With rev-vdW-DF2, we obtain for S3Se3SnW2 (Cm, no. 8) (remark: doubtful: it includes the strain energy of another functional's geometry) an E_form of -0.40 eV/atom.
Calculations on PtNO2F6 (Cmmm) with PBEsol+SOC yield a maximum local spin moment of 0.228 Bohr magnetons and a highest atom-resolved orbital moment mL in absolute value of 0.321 Bohr magnetons.
With MACE-MPA-0 (machine-learned potential), we obtain for pyrite O2Ti a volume per atom of 9.8 Å3/atom. Experimentally, O2Ti (P42/mnm) has a volume of 10.39 Å³/atom (300 K, diffraction).
Calculations on Mg2LaAg2 (I4/mmm) with r2SCAN meta-GGA yield an ab-plane electron-phonon resistivity at 300 K of 17.58 micro-ohm cm, a phonon-limited resistivity along the c axis at 300 K of 21.68 micro-ohm cm, an electron-phonon coupling strength λ of 0.446 and an electronic mean free path at T = 300 K of 6.361 nm.
Calculations on PtSe2Te2Zr (P3m1, no. 156) (-0.75% uniaxial strain along [11-20]) with HSE06+D3(BJ) yield a density of states within about 0.2 eV of the Fermi energy of 0.163 states/eV per atom, a strain energy per atom of 0.473 meV atom⁻¹ and an axial stress under uniaxial loading (tensile positive) of -0.853 GPa.
Calculations on BaCu2Mg2 (Fmmm, no. 69) with revTPSS yield a calculated bandgap energy of 0.00 eV.
Calculations on ClLi4N (R-3m, no. 166) with DFT (PBEsol) (remark: without LO-TO splitting) yield a maximum zone-center phonon frequency (no LO-TO splitting) of 618 cm⁻¹.
With r2SCAN meta-GGA, we obtain for Ba2MgCd3Ge4 (C222) a lattice parameter a of 6.637 Å, a b-axis length of 11.31 Å, a lattice constant c of 6.645 Å, a volumetric mass density of 6.172 g/cm^3 and an average nearest-neighbor distance ⟨dNN⟩ of 2.857 Å.
Calculations on Sr2Cu (I4/mmm) with r2SCAN meta-GGA yield an electron-phonon resistivity at 300 K of 24.0 micro-ohm cm.
With HSE06 hybrid DFT, we obtain for Co2HfSi2 (I4/mmm, no. 139) a calculated bandgap energy of 0.00 eV.
With r2SCAN+rVV10, we obtain for CuPtW2 (Pmmm, no. 47) a volume per atom of 14.4 Å3/atom.
Calculations on ordered InSe0.25S0.75 (Cm, no. 8) (+0.5% biaxial strain in the (100) plane) with rVV10 (remark: without LO-TO splitting) yield a maximum zone-center phonon frequency (no LO-TO splitting) of 281 cm⁻¹.
Calculations on In2MgS4Sn (I-42m, no. 121) with HSE06 hybrid DFT yield an E_form of -0.62 eV/atom.
With HISS, we obtain for CoRh7 (Fm-3m, no. 225) (remark: not the ground state) a calculated bandgap energy of 0.00 eV.
With MEAM (force field), we obtain for Pt2Mo-type Ni2V (-1.6% biaxial strain in the (010) plane) (remark: doubtful: it relaxed to a cell whose proportions differ from the given one's by over 8%) a softest optical mode frequency at q = 0 (negative if unstable) of 255.3 cm⁻¹.
Calculations on As2BaCrNi (I-4m2, no. 119) with r2SCAN meta-GGA (remark: doubtful) yield a total magnetic moment per atom of 0.40 μB per atom.